First-principles data

With SCAN, we obtain for hexagonal gadolinium(III) oxide a maximum spin magnetic moment on a single atom of 6.833 μ_B.
With GGA-PBEsol, we obtain for orthorhombic Co5Fe3 (space group Pmm2) (remark: doubtful) a ΔE_f of 0.07 eV per atom.
Calculations on CsPbSnCl5 (space group Fmmm) with DFT-LDA yield a lowest zone-center optical phonon frequency (negative if imaginary) of 36.76 cm-1.
With MACE-MPA-0 (machine-learned potential), we obtain for orthorhombic TiHfSn2O6 (space group Amm2) a cell volume per atom of 14.2 A^3/atom.
Calculations on rhombohedral Zr2Hf2C3N (space group R-3m) (biaxial ε_∥ = +1%, (0001) plane) with MS2 yield an electronic DOS in a window of about ±0.2 eV centered on the Fermi energy of 0.142 states/eV per atom.
With GGA-PBEsol, we obtain for hexagonal Ni4FeLa (space group P-6m2) (biaxial ε_∥ = +0.75%, (0001) plane) a net spin moment of 0.64 μ_B/atom.
Calculations on scheelite-type zirconium(IV) silicate with PW91 yield a calculated direct band gap of 4.185 eV.
With HSE06 hybrid DFT, we obtain for orthorhombic BaSrTi2O6 (BST 50/50) (space group Amm2) a calculated E_gap of 3.52 eV. Experimentally, BaSrTi2O6 (alloy, Pm-3m) has a band gap of 3.46 eV (film, optical absorption edge).
Calculations on monoclinic Fe4ScLuO8 (space group C2/m) with GGA-PBEsol (remark: not the ground state) yield a ΔE_f of -1.97 eV per atom.
Calculations on hexagonal GaInLu2O6 (space group P-6m2) with GGA-PBE yield a lowest zone-center optical phonon frequency (negative if imaginary) of -55.94 cm-1 and an average ε_∞ of 4.221.
With PET-OMat-S (machine-learned potential), we obtain for monoclinic Pb4SSeTe2 (space group C2/m) a cell volume per atom of 31.9 A^3/atom.
Calculations on Na7Co3V2O12 (space group C2) with PBE+U yield a maximum spin magnetic moment on a single atom of 2.700 μ_B.
Calculations on a sheet of VZrS2Se2 with DFT-LDA yield a net spin moment of 0.16 μ_B/atom.
Calculations on an atomically thin sheet of TiHfSe2Te2 (-2% equibiaxial in-plane strain) with PET-MAD-S 1.6 (machine-learned potential) yield an E_strained − E_unstrained of 7.825 meV per atom and an average in-plane stress (tensile positive) of -1.608 N/m.
Calculations on monoclinic CoIr7Ti4 (space group C2/m) (external pressure of 10 GPa) with r2SCAN meta-GGA yield an electronic DOS in a window of about ±0.4 eV centered on the Fermi energy of 1.129 states/eV per atom.
With GGA-PBEsol, we obtain for gamma-pentaniobium trisilicide a crystal density of 7.155 g/cm3, a ⟨d_NN⟩ of 2.594 angstrom, a cell length a of 7.507 angstrom, a cell parameter along the c axis of 5.219 angstrom and a mean distance between the Nb site and its first-shell neighbors of 2.928 angstrom. Experiment gives Nb5Si3 (P63/mcm) a density of 7.05 g/cm³ (hexagonal, stabilized by carbon, nitrogen and boron) and a = 7.54, c = 5.249 Å (D8_8).
Calculations on Zn2SeS (space group P3m1) (P3m1 order with 12% unlike pairs) with GGA-PBEsol yield a configurational energy relative to the ordered P3m1 structure containing 25% unlike pairs of -0.194 meV per atom.
Calculations on CaCu5-type lanthanum pentanickel (space group P6/mmm) (external pressure of 8 GPa) with DFT-LDA (remark: doubtful) yield a net spin moment of 0.00 μ_B/atom.
Calculations on FeCoPt2 (space group P4/mmm) with r2SCAN meta-GGA yield an electronic DOS in a window of about ±0.2 eV centered on the Fermi energy of 0.627 states/eV per atom, an average v_F of 4.713 10⁵ m/s, an electron spin polarization in an energy window around E_F of -53.63 % and a maximum spin magnetic moment on a single atom of 3.210 μ_B.
Calculations on hexagonal SnIn2ZnO6 (space group P-6m2) with PBE+D3 (remark: doubtful: it includes the strain energy of another functional's geometry) yield a ΔE_f of -1.45 eV per atom.
Calculations on LuCuO2 (space group R-3m) (at 1.5 GPa) with AM05 yield an electron effective mass m* of 0.62 m0.
Calculations on rhombohedral CrTiC2 (space group R-3m) (biaxial ε_∥ = +1.5%, (11-20) plane) with PET-OMAD-S (machine-learned potential) yield a cell volume per atom of 9.1 A^3/atom.
Calculations on Sb4Se3Te3 (space group P-1) (+2% biaxial strain in the (001) plane) with PBE+D3(BJ) (remark: doubtful: it relaxed to a cell whose proportions differ from the given one's by over 8%) yield a cell volume per atom of 29.5 A^3/atom.
With r2SCAN meta-GGA, we obtain for tetragonal Ni6CoPt (space group P4/mmm) an electronic DOS in a window of about ±0.2 eV centered on the Fermi energy of 1.065 states/eV per atom, an electron spin polarization in an energy window around E_F of -69.22 % and a maximum spin magnetic moment on a single atom of 2.071 μ_B.
Calculations on cubic Fe2GeS4 (iron thiogermanate) (space group Fd-3m) (biaxial ε_∥ = -1.6%, (001) plane) with GGA-PBEsol yield a cell volume per atom of 15.6 A^3/atom.
With GGA-PBEsol, we obtain for tetragonal PbZr2SiO8 (space group I-4m2) (+2.4% strain applied along the [001] axis) a cell volume per atom of 12.5 A^3/atom.
Calculations on trigonal NiPdCo (space group P-3m1) with GGA-PBE yield an electronic DOS in a window of about ±0.2 eV centered on the Fermi energy of 1.206 states/eV per atom, an electron spin polarization in an energy window around E_F of -71.32 % and a maximum spin magnetic moment on a single atom of 1.822 μ_B.
Calculations on trigonal AlInPAs (space group P3m1) with DFT-LDA yield a ΔE_f of -0.34 eV per atom.
With GGA-PBEsol, we obtain for monoclinic WV3O8 (space group P2/m) a crystal density of 6.368 g/cm3, a ⟨d_NN⟩ of 1.907 angstrom, a cell length a of 4.631 angstrom, a b lattice parameter of 2.832 angstrom, a cell parameter along the c axis of 9.239 angstrom and a ∠(a, c) of the conventional cell of 90.75 °.
Calculations on Cd3ZnSe2Te2 (space group P3m1) with Stillinger-Weber (force field) yield a bulk modulus K of 49 GPa.
With MACE-MPA-0 (machine-learned potential), we obtain for monoclinic SnSi3O8 (space group P2/m) (biaxial ε_∥ = -0.8%, (001) plane) an E_strained − E_unstrained of 1.613 meV per atom and a mean in-plane stress (negative in compression) of -3.556 GPa.
Calculations on cubic SrRuO3 (space group Pm-3m) with r2SCAN+rVV10 yield a net spin moment of 0.45 μ_B/atom. In experiments on SrRuO3 (perovskite), the saturation moment per atom is 0.32 μB (approximate, ground state).